At the r2SCAN+rVV10 level, VSn2S6 in P-3m1 (+3% uniaxial strain along [0001], other dimensions held) shows a DOS near EF (about ±0.2 eV) of 0.285 states/eV per atom, a spin polarization near the Fermi level of 95.61 % and a maximum site-projected spin moment of 1.360 μ_B. According to GW (G0W0 from PBE), Mg₄CBr₄ in No. 139 has a calculated bandgap of 1.58 eV. According to GGA-PBEsol, ordered Si₀.₅Ge₀.₅ in No. 51 (biaxially strained by -1.2% in the (100) plane) has a strain energy of 3.661 meV atom⁻¹ and a mean in-plane stress (negative in compression) of -2.269 GPa. According to SevenNet-l3i5 (machine-learned potential), ZnMn₂Te₃ in No. 164 (remark: doubtful: it relaxed to a cell whose proportions differ from the given one's by over 8%) has a GH of 10.25 GPa, an E_VRH of 28.54 GPa, an elastic stiffness coefficient c11 of 70.04 GPa, an elastic stiffness coefficient c12 of 42.41 GPa, an elastic stiffness coefficient c13 of 34.43 GPa and an elastic stiffness coefficient c33 of 48.73 GPa. At the GFN1-xTB (tight binding) level, TiW₂MoS₈ in No. 156 shows a DOS near EF (about ±0.4 eV) of 0.252 states/eV per atom. According to rSCAN, MoAlN₂ in No. 156 has a DOS near EF (about ±0.2 eV) of 0.734 states/eV per atom and an average electron speed at the Fermi level of 2.365 10⁵ m/s. At the GGA-PBE level, TlBi₂ in No. 191 shows a volume of 32.6 Å³ per atom. At the GGA-PBEsol level, Zr₄SiC in No. 74 shows an E_form of -0.43 eV/atom. According to DFT-LDA, ordered W₀.₇₅Mo₀.₂₅O₃ in No. 25 (biaxially strained by -0.75% in the (100) plane) (remark: doubtful: the gap is so narrow that the bands may be crossed or inverted) has a calculated minimum direct band gap of 0.160 eV. According to GGA-PBEsol, InGaO₃ II (biaxially strained by +2% in the (0001) plane) has an out-of-plane strain ε⊥ for the (0001) orientation of -1.961 %. According to PET-OMat-S (machine-learned potential), Co4VZrSi4 in C2/m has a frequency of the lowest Γ-point optical mode (negative values denote imaginary frequencies) of 98.33 1/cm. At the PET-MAD-S 1.6 (machine-learned potential) level, Ga3NP2 in P3m1 (remark: without LO-TO splitting) shows a highest optical phonon frequency at Γ of 590 1/cm. At the GGA-PBE level, Cd₃SeTe₂ in No. 44 shows a density of 5.467 g/cm3, a nearest-neighbor distance averaged over all atoms of 2.750 angstrom, a cell length a of 4.587 angstrom, a cell parameter along the b axis of 13.75 angstrom, a lattice parameter c of 6.465 angstrom and an avg. NN distance at the Cd site (4 neighbors) of 2.807 angstrom. According to GGA-PBEsol, ordered InP₀.₂₅As₀.₇₅ in No. 6 has an E_form of -0.19 eV/atom. According to PET-OMat-S (machine-learned potential), Mg₄S₂SeTe in No. 156 has a frequency of the lowest Γ-point optical mode (negative values denote imaginary frequencies) of 37.17 1/cm. When C (phase not stated) is measured, the band gap is 5.4 eV. According to B3PW91, lonsdaleite (C) in P63/mmc has a calculated bandgap of 5.25 eV. At the PBE+D3 level, BaSnO₂S in No. 123 (remark: doubtful) shows a DOS near EF (about ±0.2 eV) of 0.145 states/eV per atom. At the PW91 level, an ultrathin sheet of tin disulfide (in-plane εxx = εyy = +0.75%) shows a CBM depth below vacuum of 5.36 eV. According to rev-vdW-DF2, B₆N₅As in No. 155 has a hole eff. mass (directional harmonic avg.) of 0.436 mₑ. In the lab, Ru2FeSn (Fm-3m) shows an ordered moment of 3.16 μB (for Fe, 15 K, neutron powder diffraction). According to GGA-PBE, L21 Ru₂FeSn has a DOS near EF (about ±0.2 eV) of 0.556 states/eV per atom, an average electron speed at the Fermi level of 3.685 10⁵ m/s, a spin polarization near the Fermi level of 58.09 % and a maximum site-projected spin moment of 3.106 μ_B. At the PBE+D3(BJ) level, ordered W₀.₅Mo₀.₅Se₂ in No. 187 shows a cell length a of 3.279 angstrom, a lattice parameter c of 12.76 angstrom, a density of 8.326 g/cm3 and a nearest-neighbor distance averaged over all atoms of 2.532 angstrom. According to PET-OMAD-S (machine-learned potential), silver(II) oxide in No. 131 has a frequency of the lowest Γ-point optical mode (negative values denote imaginary frequencies) of 113.9 1/cm. According to GGA-PBE, InGaAlP₃ in No. 156 has an average electron effective mass of 0.13 mₑ. According to revPBE, ordered AlAs₀.₅Sb₀.₅ in No. 115 has a calculated bandgap of 0.72 eV.